HSE06 predicts that Ga1 Si1 Ti1 (Cmcm, orthorhombic) has a V/N of 14.9 A^3/atom. LDA gives ordered In0.5Al0.25Ga0.25S (Cm, monoclinic) a V/N of 22.3 A^3/atom. r²SCAN gives K1 N1 O3 (R3m, rhombohedral) ((10-10) in-plane biaxial strain of -0.5%) a V/N of 14.8 A^3/atom. Experiment gives unstrained K1 N1 O3 (R3m) a volume of 15.92 Å³/atom (diffraction). SCAN+rVV10 predicts that Ag1 Mg2 Ni1 (P4/mmm, tetragonal) has a V/N of 15.4 A^3/atom. r2SCAN+rVV10 predicts that C4 Ti1 V3 (Pmm2, orthorhombic) has a V/N of 11.7 A^3/atom. PBEsol predicts that Al2 Ba1 O4 (C2, monoclinic) ([001] axis strained uniaxially by -1.2%) has a V/N of 14.8 A^3/atom. In the lab, unstrained Al2 Ba1 O4 (P6322) shows a volume of 14.88 Å³/atom (diffraction). r2SCAN+D3(BJ)+SOC predicts that BeCdSSe (Pmc21) has a V/N of 20.5 A^3/atom. r²SCAN predicts that Al3 In2 Rh1 Y3 (P-62m, hexagonal) has a V/N of 21.8 A^3/atom. r2SCAN+SOC predicts that LaNi2Ge2 (I4/mmm) has a V/N of 17.3 A^3/atom. r²SCAN gives C3 Si1 Ti1 V1 (P3m1, trigonal) (at p = 3 GPa) a V/N of 11.4 A^3/atom. r²SCAN predicts that N1 Pd1 Sc1 Ti2 (I4/mcm, tetragonal) has a V/N of 14.5 A^3/atom. HSE03 predicts that As3 Au2 Ba3 Pt1 (R32, rhombohedral) has a V/N of 27.1 A^3/atom. PBEsol gives Al4 Ga1 In1 P6 (P3m1, trigonal) ((0001) in-plane biaxial strain of -1%) a V/N of 20.9 A^3/atom. r2SCAN+rVV10 gives Ba2PtGa (R3m) a V/N of 37.9 A^3/atom. r2SCAN-L predicts that In2AlNSb2 (P3m1) (at 2 GPa) has a V/N of 25.3 A^3/atom. r²SCAN predicts that C3 Ge1 Si4 (I-42m, tetragonal) ([110] axis strained uniaxially by +0.5%) has a V/N of 12.6 A^3/atom. r2SCAN+SOC predicts that La1 Nb4 Ru6 Y1 (I4/mmm, tetragonal) has a V/N of 17.7 A^3/atom. vdW-DF3-opt1 predicts that C1 Li1 N1 O1 (R-3, rhombohedral) has a V/N of 12.8 A^3/atom. vdW-DF-C09 gives Ir3Rh (P4/mmm) a V/N of 14.0 A^3/atom. vdW-DF3-opt2 gives Au (Fm-3m) (+3% uniaxial strain along [110]) a V/N of 17.6 A^3/atom. Experiment gives unstrained Au (Fm-3m) a volume of 16.96 Å³/atom (diffraction). r²SCAN predicts that Ge1 O4 Zr1 (Cmmm, orthorhombic) ((001) in-plane biaxial strain of +0.75%) has a V/N of 11.3 A^3/atom. In experiments on unstrained Ge1 O4 Zr1 (I41/a), the volume is 10.41 Å³/atom (diffraction). PET-OMAD-S (machine-learned potential) predicts that Ge1 La2 Mg1 O6 (R-3, rhombohedral) (at p = 15 GPa) has a V/N of 10.9 A^3/atom. LDA predicts that HfZrB4 (P6/mmm) has a V/N of 9.7 A^3/atom. r²SCAN gives ScAgMo2O8 (I-4m2) (at 7.5 GPa) a V/N of 12.8 A^3/atom.